| Compound | Space group | System | Theory | Remark | Result | measured |
|---|---|---|---|---|---|---|
| K3Rb3H4F2 | C2 | - | DFT (r2SCAN) | - | mean atomic volume 23.1 Å³/atom | - |
| In8Al | I4/mmm, No. 139 | - | PET-OMat-S (machine-learned potential) | - | min. optical phonon freq. at Γ (imag. as negative) 31.03 1/cm | - |
| Hf3Ga2 | P4/mbm, No. 127 | biaxially strained by +2% in the (001) plane | HISS | - | mean atomic volume 19.2 Å³/atom | - |
| ZrTi2N | Cmmm, No. 65 | - | DFT (r2SCAN) | - | density of states within about 0.2 eV of the Fermi energy 0.420 states/eV per atom; average vF 3.781 10⁵ m/s; arithmetic mean of the Voigt and Reuss shear moduli 96.43 GPa; E_VRH 237.8 GPa; VRH Poisson's ratio 0.233; longitudinal sound speed in the polycrystalline material 7.097 km s⁻¹ | - |
| Gd3In3Si | Imm2, No. 44 | - | mBEEF | doubtful: it includes the strain energy of another functional's geometry | formation enthalpy -0.50 eV atom⁻¹ | - |
| Mn4Fe2PbSi | P-4m2 | - | OFR2 | doubtful | theoretical bandgap energy 0.00 eV | - |
| BaHgPb | P63/mmc, No. 194 | - | SevenNet-0 (machine-learned potential) | - | arithmetic mean of the Voigt and Reuss shear moduli 9.35 GPa; E_VRH 25.06 GPa; elastic constant C11 42.05 GPa; elastic constant C12 25.78 GPa; elastic constant C13 18.76 GPa; elastic constant C33 30.54 GPa | - |
| Mn2P | I4/mcm, No. 140 | - | DFT (r2SCAN) | - | mean atomic volume 10.6 Å³/atom | Mn2P (P-62m): volume 12.26 Å³/atom (diffraction) |
| MnCuCoAl | F-43m | - | DFT (r2SCAN) | - | mean atomic volume 12.5 Å³/atom | - |
| Co2Cu | P-3m1, No. 164 | - | DFT (LDA) | doubtful: it includes the strain energy of another functional's geometry | formation enthalpy 0.08 eV atom⁻¹ | - |
| Pt3Pd2Cu | P-3m1, No. 164 | - | PET-OMat-S (machine-learned potential) | - | elastic constant C44 37.38 GPa; VRH Poisson's ratio 0.372; longitudinal sound speed in the polycrystalline material 4.179 km s⁻¹; transverse sound velocity vt of the polycrystalline aggregate 1.889 km s⁻¹; elastic Debye temperature θD 257.7 K | - |
| CoAl6Ge2 | P-6 | - | DFT-PBEsol | doubtful: a label or description may not fit the structure that was computed | energy per atom referenced to the P-62m-ordered phase with 50% unlike pairs 88.66 meV per atom | - |
| YbOCl | R-3m, No. 166 | - | HSE06+D3 | 4f levels left out | theoretical minimum direct band gap 6.491 eV; hole effective mass (harmonic mean over directions) 2.119 m_0 | - |
| IrAsTe | Pmn21, No. 31 | - | MACE-MPA-0 (machine-learned potential) | - | incompressibility 140 GPa | - |
| SrBa2Te3 | P-3m1 | on the lattice of SrPb2Te3 | LDA (VWN) | - | theoretical bandgap energy 1.15 eV | - |
| MgAl2Se2S2 | C2 | - | WC | - | hole effective mass (harmonic mean over directions) 1.225 m_0 | - |